crystal, space group, case, method, remark, result, expt.
Pt₂LuGe, No. 63, -, r2SCAN, -, net magnetization 0.00 Bohr magnetons per atom, -
Ni5Pd7, C2/m, (001) surface, r2SCAN, -, specific surface energy 1.52 J/m^2, -
FeHf14ZrO32, P1, -, r2SCAN, -, calculated density 9.50 g/cc; decomposition energy ΔE_d (compound minus competing phases) 29 meV atom⁻¹; cohesive energy 7.59 eV/atom, -
rock-salt TiC, -, (100) slab, LDA, -, specific surface energy 2.07 J/m^2, TiC (Fm-3m): mean surface energy 1.19 J/m² (face)
IrO₂, No. 136, -, r2SCAN, -, compression modulus 299 GPa, -
AgC6N5H4, P-1, -, r²SCAN+rVV10, -, volume 10.3 Å³/atom, "volume 11.02 Å³/atom (298 K, diffraction)"
Mg3CdSe4, P-43m, P on Se's site, "the study of a defect (r²SCAN+rVV10, against HSE06's band edges)", -, E_f(defect) at E_F = (E_V + E_C)/2 for the most favorable chemical potentials 1.48 eV, -
TlPd₇Sm₈Sb₁₆, No. 119, -, PBEsol, 4f levels left out, computed band-gap energy 0.00 eV, -
AlGaSrTe₄, No. 125, "(101) slab, slab: large", the study of adsorption in HSE06 (starting from r²SCAN+rVV10's structures), -, ΔE_H* (HSE06) 0.49 eV, -
LiIr3, Imm2, -, "r²SCAN, from the Fermi surface", -, ⟨ω_p⟩ 6.21 eV, -
BiAsTe3, P21/m, Cr on As's site, "the study of a defect (r²SCAN+rVV10, against HSE06's band edges)", -, "E_f(defect) at E_F = (E_V + E_C)/2 for the most favorable chemical potentials 0.07 eV; ΔH_f of the defect at E_F = E_VBM + E_g/2 on its energetically preferred site, in its most favorable growth limit 0.07 eV", -
Ta₁₂OsBi₃O₃₆, No. 8, -, r2SCAN, the magnetic order is undecided, maximum magnetic moment on an individual atom 3.10 μB; saturation magnetic polarisation J_s 0.09 T; magnetic energy difference ΔE = E_other − E_FM (lowest-energy other order) -1 meV per magnetic atom, -
ZnRh₂Si, No. 225, (110) slab, r2SCAN, -, carbon adsorption energy calculated with the r²SCAN functional 3.067 eV; CH₃ adsorption energy (r2SCAN) 0.79 eV; r2SCAN adsorption energy of C relative to that of CH₃ 2.28 eV, -
Ce2NiGa10, I4/mmm, (107) surface, "PET-MAD, on structures that it relaxed and DFT didn't", "on (107), next to Ce and Ga", "energy barrier for dissociating gaseous N₂ on the surface from a machine learning force field (MLFF), with structures optimised by the same model 1.72 eV; activation energy for N₂* dissociation (ML potential energies and geometries) 2.02 eV; N₂ dissociation TS energy from a machine-learning potential on structures it optimized 1.72 eV; machine-learned force field (MLFF) energy of side-by-side N₂ dissociation products at MLFF-optimized geometries 0.41 eV", -
Mo2NiSb, C2/m, -, r2SCAN, -, volume 15.8 Å³/atom, -
Bi₂Sr₃Se₆, No. 166, -, r²SCAN+rVV10, -, calculated density 5.85 g/cc; decomposition energy ΔE_d (compound minus competing phases) 32 meV atom⁻¹; cohesive energy 3.94 eV/atom, -
AlCd₂AgTe₄, No. 121, Znᵢ, "r²SCAN+rVV10, against HSE06's band edges", -, "donor ionisation energy (E_C − E_D) 0.80 eV; deepest defect transition level, from the nearer of the VBM and CBM 0.80 eV", -
CaVSi4O11, Pna21, -, "r²SCAN+U (on a learned potential's structures, which DFT didn't relax again where its forces were small, with any size correction from that potential's own relaxations)", here with no correction for the supercell's size, diffusion barrier of interstitial hydrogen along the most favourable path 1.254 eV, -
GaZr₃O, No. 63, Fᵢ, r2SCAN, -, single-atom fluorine binding energy in the host 3.51 eV; ΔV on adding one F atom 7.8 Å3; change in total magnetic moment of the cell on adding one F atom 0.00 μB, -
Ba₃H₅I, No. 63, -, "r²SCAN+U ΔSCF, scaled to measurement", -, predicted lowest Ce³⁺ 4f → 5d excitation energy 2.91 eV, -
MnFe₇As₈O₃₂, No. 6, -, r²SCAN+U, the magnetic order is undecided, maximum magnetic moment on an individual atom 3.97 μB; saturation magnetic polarisation J_s 0.02 T; magnetic energy difference ΔE = E_other − E_FM (lowest-energy other order) -54 meV per magnetic atom, -
HfY₃O₆, No. 11, -, PBEsol, -, volume 12.8 Å³/atom, -
PbMgCdO4, Imma, "(121) surface, on: cation", r2SCAN, with the NH3 split, adsorption energy of NH₃ at a cation site -1.91 eV, -
Y6Bi17TcO36, P1, -, HSEsol, -, computed band-gap energy 2.61 eV, -